A15 Ti<sub>3</sub>Ir [No. 223], under uniaxial strain of +2.25% in the [110] direction
functional: hybrid DFT (HSE06)
remark: doubtful: the cells may differ in a second way, such as a distortion that only some of them made, so their differences needn't come from the stated change
DOS near E<sub>F</sub> (about ±0.2 eV): 0.665 states/eV per atom

NiAs-type PtSn [P63/mmc]
functional: AM05
DOS near E<sub>F</sub> (about ±0.2 eV): 0.370 states/eV per atom
⟨v<sub>F</sub>⟩: 9.760 10⁵ m/s
G<sub>H</sub>: 40.19 GPa
Hill Young's modulus E<sub>H</sub>: 110.3 GPa
elastic stiffness c11: 172.0 GPa
elastic stiffness c12: 140.9 GPa

copper(I) dicyanamide (CuC<sub>2</sub>N<sub>3</sub>) [No. 63], +2.4% [001]/[100] shear strain
functional: rev-vdW-DF2
remark: doubtful
hole effective mass m<sub>h</sub>* harmonically averaged over directions: 1.090 m0

S1 Se1 Te2 Zn4 [No. 8]
functional: GLLB-SC
calculated minimum vertical band gap: 1.594 eV

Hg2 S3 Sn2 Te1 [No. 160]
functional: DFT-PBEsol
average volume per atom: 30.5 A^3/atom

Mo5 Ti2 [No. 12]
functional: DFT (r2SCAN)
calculated band gap: 0.00 eV

C6H6O7 [P212121], at 1 GPa
functional: r2SCAN+D3(BJ)
longest center-to-vertex distance in the O coordination polyhedron: 1.424 Å
ΔV/V<sub>0</sub>: -4.303 %

Ge3 Nb2 Si1 Ta4 Zr2 [No. 107], under uniaxial strain of +0.8% in the [001] direction
functional: DFT-PBEsol
DOS near E<sub>F</sub> (about ±0.4 eV): 0.455 states/eV per atom
strain energy: 1.094 meV/atom
uniaxial stress (tension positive): 2.591 GPa

triclinic C12H12Cl4AuN2 [No. 2], at a pressure of 0.5 GPa
functional: r2SCAN+D3(BJ)
longest center-to-vertex distance in the C coordination polyhedron: 1.444 Å
ΔV/V<sub>0</sub>: -2.919 %

Ga6 O1 S2 Se6 [No. 44]
functional: hybrid DFT (HSE06)
average volume per atom: 24.1 A^3/atom

Ca2 In2 Zn1 [No. 12]
functional: DFT (r2SCAN)
avg. 1NN shell distance (In site): 3.190 Å

Na<sub>2</sub>FeC<sub>5</sub>N<sub>6</sub>H<sub>4</sub>O<sub>3</sub> [No. 58], -3% biaxial strain parallel to (001), zero out-of-plane strain
functional: DSH
calculated band gap: 6.01 eV
observed: unstrained Na2FeC5N6H4O3 (Pnnm): optical gap = 2.5 eV (single crystal, along c, 100 K, polarized absorption)

MgCd2ZnSe4 [P-42m]
functional: HSEsol
average volume per atom: 25.9 A^3/atom

krypton (Kr) [No. 194], under uniaxial strain of -1% in the [1-100] direction
functional: HSE06+D3
remark: doubtful: two programs disagree under rVV10
hole effective mass m<sub>h</sub>* harmonically averaged over directions: 3.068 m0

Ta2MoIr8Ni [P3m1]
functional: DFT-PBEsol
DOS near E<sub>F</sub> (about ±0.4 eV): 0.808 states/eV per atom

Pd3CoPtNi5 [Pm], -1.5% biaxial strain in the (001) plane
functional: BEEF-vdW
magnetic moment per atom: 0.62 μ_B/atom

In3Se3S [R-3m]
functional: DFT-PBEsol
elastic stiffness c33: 86.84 GPa
elastic stiffness c44: 7.37 GPa
ν<sub>VRH</sub>: 0.416
longitudinal sound velocity v<sub>l</sub> (polycrystalline): 3.475 km s⁻¹
transverse sound velocity v<sub>t</sub> of the polycrystalline aggregate: 1.314 km s⁻¹
elastic-constant Debye temperature T<sub>D</sub>: 149.3 K

Eu2 H6 Mn1 [No. 164], lattice fixed to that of Eu<sub>2</sub>MgH<sub>6</sub>
functional: DFT-PBEsol
⟨d<sub>NN</sub>⟩: 1.885 Å
Mn-site bond length averaged over the 6 nearest neighbours: 1.719 Å

Co6 Nb7 [No. 166], under uniaxial strain of -1% in the [1-100] direction
functional: PET-OMAD-S (machine-learned potential)
average volume per atom: 13.8 A^3/atom

Co4 Ge3 Nb1 [No. 139]
functional: optB86b-vdW+SOC
DOS near E<sub>F</sub> (about ±0.2 eV): 0.769 states/eV per atom
largest single-site spin moment (m<sub>max</sub>): 0.568 μB
maximum absolute site-resolved orbital moment m<sub>orb</sub>: 0.020 μB

ordered In<sub>0.875</sub>Al<sub>0.125</sub>P [No. 38]
functional: r2SCAN+D3(BJ)
remark: without LO-TO splitting
highest phonon wavenumber at q = 0 (without LO–TO splitting): 410 cm^-1

Cu1 Fe2 Mo1 Pt4 [No. 123]
functional: PBEsol+DMFT
maximum dynamically screened moment of a d shell in the paramagnetic state: 2.600 μB
max. instantaneous d moment: 2.820 μB

Ge2 Ni1 Ru1 Si2 [No. 166]
functional: RPA@r2SCAN
ΔH<sub>f</sub>: -0.09 eV per atom

Al1 Co1 Ga1 Sc4 Zn1 [No. 160]
functional: DFT-PBEsol
DOS near E<sub>F</sub> (about ±0.2 eV): 0.536 states/eV per atom
spin polarisation of the electronic states near the Fermi level: 9.78 %
largest single-site spin moment (m<sub>max</sub>): 0.860 μB

B3 N4 Sb1 [No. 8]
functional: rev-vdW-DF2
remark: without LO-TO splitting
highest phonon wavenumber at q = 0 (without LO–TO splitting): 1371 cm^-1

vanadium monoxide (VO) [No. 119]
functional: BEEF-vdW
remark: doubtful: the average over energy may be far from the value at the Fermi level itself, and can even change the other way
DOS near E<sub>F</sub> (about ±0.4 eV): 0.502 states/eV per atom

Ag1 Au1 H6 Rb2 [No. 139]
functional: hybrid DFT (HSE06)
calculated band gap: 2.42 eV

half-Heusler titanium cobalt antimonide [No. 216]
functional: DFT (LDA)
ΔH<sub>f</sub>: -0.79 eV per atom

C<sub>5</sub>H<sub>13</sub>Cl<sub>3</sub>N<sub>2</sub>Cd [No. 4]
functional: LAK
remark: doubtful: it includes the strain energy of another functional's geometry
ΔH<sub>f</sub>: -0.47 eV per atom

WPO4 [Cmcm], at 15 GPa
functional: revTPSS
remark: doubtful: a missing or small moment may come from starting with too little spin, or none
DOS near E<sub>F</sub> (about ±0.4 eV): 0.517 states/eV per atom

F5 Fe1 Rb2 [No. 123], under uniaxial strain of -3% in the [001] direction
functional: DFT (r2SCAN)
magnetic moment per atom: 0.00 μ_B/atom

silver indium selenide (AgInSe<sub>2</sub>) [No. 84], under uniaxial strain of +1% in the [100] direction
functional: HLE17
CBM effective mass: 0.56 m0